wurtzite AlN [P63mc], +2% biaxial strain in the (0001) plane by PBEsol -> K<sub>0</sub> 178 GPa; vs measured: unstrained AlN (hexagonal, P63mc): bulk modulus = 207.9 GPa
PbSnS2 [R-3m] by PET-OMAD-S (machine-learned potential) -> K<sub>0</sub> 54 GPa
MgZn<sub>2</sub>Se<sub>2</sub>Te [P3m1, no. 156] by PBEsol -> K<sub>0</sub> 53 GPa
ordered Ta<sub>0.5</sub>Nb<sub>0.5</sub>C [P-6m2, no. 187] by PBEsol -> K<sub>0</sub> 298 GPa
TiMoN<sub>2</sub> [Imm2, no. 44] by PBEsol -> K<sub>0</sub> 342 GPa
ordered Ba<sub>0.25</sub>Sr<sub>0.75</sub>S [Pm-3m, no. 221] by r2SCAN -> K<sub>0</sub> 50 GPa
TiTaB<sub>2</sub> [P4/mmm, no. 123], keeping the TiTaC<sub>2</sub> lattice by MACE-MPA-0 (machine-learned potential) -> K<sub>0</sub> 401 GPa
B20 cobalt monosilicide by PET-OMAD-S (machine-learned potential) -> K<sub>0</sub> 226 GPa; vs measured: bulk modulus = 207 GPa
layered lithium cobalt dioxide by PBEsol -> K<sub>0</sub> 161 GPa; vs measured: bulk modulus = 149 GPa
ScYAlN<sub>3</sub> [P3m1, no. 156] by PBEsol -> K<sub>0</sub> 203 GPa
PdNiSi<sub>4</sub> [R-3m, no. 166] by PET-OMat-S (machine-learned potential) -> K<sub>0</sub> 132 GPa
tetragonal zirconium(II) hydride, at 5 GPa by PBEsol -> K<sub>0</sub> 160 GPa; vs measured: ZrH2 (I4/mmm) at ambient pressure: bulk modulus = 125 GPa
smithsonite (ZnCO3) [R-3c] by PBEsol -> K<sub>0</sub> 131 GPa; vs measured: bulk modulus = 124 GPa (compression equation of state)
CaTl<sub>3</sub> [Pm-3m, no. 221] by PET-OMAD-S (machine-learned potential) -> K<sub>0</sub> 37 GPa
SrPb<sub>3</sub>F<sub>8</sub> [Pm-3m, no. 221] by PBEsol -> K<sub>0</sub> 76 GPa
VWN [P4/nmm, no. 129] by PBEsol -> K<sub>0</sub> 325 GPa
AlB2-type lutetium diboride by PET-OMAD-S (machine-learned potential) -> K<sub>0</sub> 178 GPa
La3ScN [Pm-3m] by PBEsol -> K<sub>0</sub> 61 GPa
YAg<sub>2</sub>Sn [Fm-3m, no. 225] by PBEsol -> K<sub>0</sub> 86 GPa
BeZnSeTe [R3m], +1% uniaxial strain along [0001] by PBEsol -> K<sub>0</sub> 62 GPa
CaNiCl3 [Pm-3m] by MACE-MPA-0 (machine-learned potential) -> K<sub>0</sub> 53 GPa
ordered ScZn<sub>0.5</sub>Cd<sub>0.5</sub> [Fm-3m, no. 225] by LDA -> K<sub>0</sub> 90 GPa
Al<sub>3</sub>Sb<sub>2</sub>As [I-4m2, no. 119] by PBEsol -> K<sub>0</sub> 59 GPa
epsilon-diindium trisulfide by PBEsol -> K<sub>0</sub> 80 GPa; vs measured: In2S3 (I41/amd): bulk modulus = 57 GPa (powder, 300 K, synchrotron X-ray diffraction in a diamond anvil cell)